Simulation summary

Ag17Mg54 (Immm); r²SCAN; average volume per atom: 20.4 Å³/atom [experiment: volume 20.89 Å³/atom (diffraction)]
Gd2NF3 (C2/m); r²SCAN; effective electron mass in the b direction: 11 mₑ; electron effective mass at 2° from the normal to the ab plane: 16 mₑ; electron effective mass at 2° from the a axis: 30 mₑ
InSnICl2 (P1); HSE; calculated direct gap Eg^dir: 2.85 eV; calculated energy gap including spin-orbit interaction: 2.46 eV; calculated lowest direct bandgap including spin-orbit interaction: 2.60 eV
Pt2NiCr (P4/mmm); r²SCAN; size of the spin moment per chromium atom with spin-orbit interaction included: 2.96 μ_B; size of the spin moment per nickel atom with spin-orbit interaction included: 0.72 μ_B; total spin moment M_spin with spin–orbit coupling (SOC): 3.87 μB per formula unit
TcCa2NaO5 (Immm); r²SCAN; calculated energy band gap: 0.00 eV
NiMgAs2O7 (P2_1/c); r2SCAN+U shifted to the HSE06 gap; direct absorption onset at α = 1 μm⁻¹: 5.05 eV; calculated absorption edge offset above Eg: 0.33 eV; direct absorption onset at α = 10 μm⁻¹: 5.65 eV; optical absorption coefficient for vertical transitions at a wavelength of 589 nm: 0.00 per μm; η_max of an ideal 0.5 μm thick solar cell (direct transitions only): 0.0 %
Pb2NaICl4 (C2/m); r2SCAN+rVV10; average volume per atom: 27.6 Å³/atom
PrKS2 (R-3m); r2SCAN+rVV10; bulk modulus K: 44 GPa
PuAgSn (P63/mmc); r²SCAN; per-atom electron population of the occupied Pu(6d) states: 2.5; occupied Pu 6d band center relative to the Fermi level: -2.90 eV; per-atom electron population of the occupied Pu(5f) states: 5.4; occupied Pu 5f band center relative to the Fermi level: -1.14 eV; per-atom electron population of the occupied Ag(4d) states: 9.7; occupied Ag 4d band center relative to the Fermi level: -5.17 eV
LaNi2Zn (Pmmn); r²SCAN; per-atom electron population of the occupied Zn(3d) states: 9.9; occupied Zn 3d band center relative to the Fermi level: -7.24 eV
PtPd2Hf (Cmcm); r²SCAN; ε2^inter(0.5 eV): 12; ε2^inter(0.75 eV): 13; ε2^inter(1 eV): 21; ε2^inter(1.25 eV): 27; ε2^inter(1.5 eV): 26; ε2^inter(2 eV): 24
GaCoEr3S7 (P6_3); r²SCAN; average atomic basin volume of erbium from Bader analysis: 14.8 Å^3; average atomic basin volume of cobalt from Bader analysis: 10.4 Å^3; average atomic basin volume of gallium from Bader analysis: 11.3 Å^3; average atomic basin volume of sulfur from Bader analysis: 24.8 Å^3